First-principles data

Crystal; Space group; Case; Theory; Result; measured
ZrGeC2; R3m, #160; -; SCAN; calculated direct gap Eg,dir 1.472 eV; -
2H-SiC; -; -; DFT-PBEsol; bulk elastic modulus 223 GPa; SiC (zinc blende (3C, beta), F-43m): bulk modulus = 225 GPa (quoted earlier experiment)
NaInSe2; R-3m, #166; +3.6% (0001) biaxial strain; PBE+rVV10L; "energy relative to the unstrained structure 17.32 meV per atom; direction-averaged in-plane stress σip (positive for tension) 3.018 GPa"; -
vacancy-ordered double perovskite Rb2WCl6; Fm-3m; -; DFT-PBEsol; "Poisson's ratio (Voigt–Reuss–Hill average) 0.278; vL (polycrystal) 2.524 km/s; aggregate shear-wave velocity VS 1.400 km/s; Debye temperature (elastic) 155.7 K"; -